In the lab, LuAuSn (F-43m) shows a volume of 23.58 Å³/atom (diffraction). With r2SCAN, we obtain for LuAuSn (P6_3mc, no. 186) an atomic volume of 22.7 Å3/atom.

With HSE06@PBE, we obtain for an isolated sheet of WS2 (tungsten disulfide) (two monolayers in the same orientation, sulfur above tungsten) a computed E_gap of 1.90 eV.

With PBE+D3(BJ), we obtain for an isolated sheet of MoSe2 (molybdenum diselenide) (bilayer, parallel stacking, Se above a hollow site) a unit cell dimension a of 3.283 angstrom, an average nearest-neighbour interatomic distance of 2.529 angstrom, a z_max − z_min of the atomic positions of 9.712 angstrom and an interlayer separation d (center to center) of 6.361 angstrom.

Measurements on ZnSe (F-43m) find a volume of 22.55 Å³/atom (diffraction). With Stillinger-Weber (force field), we obtain for 4H-zinc selenide (P6_3mc, no. 186) an atomic volume of 22.8 Å3/atom.

Calculations on a sheet of Bi2S3 (two layers, parallel, S over Bi) with HSE06@PBE yield an E_vac − E_VBM of 6.57 eV.

With PBE, we obtain for ZrWGe2Si2 (Amm2) an atomic volume of 15.9 Å3/atom.

With PBEsol, we obtain for Cd3ZnTe2Se2 (Pm) an electron effective mass m* of 0.06 m_0.

Calculations on HfBiZn (P4/mmm, no. 123) (m/n superlattice, m = 1, n = 1) with PBEsol yield an atomic volume of 22.0 Å3/atom.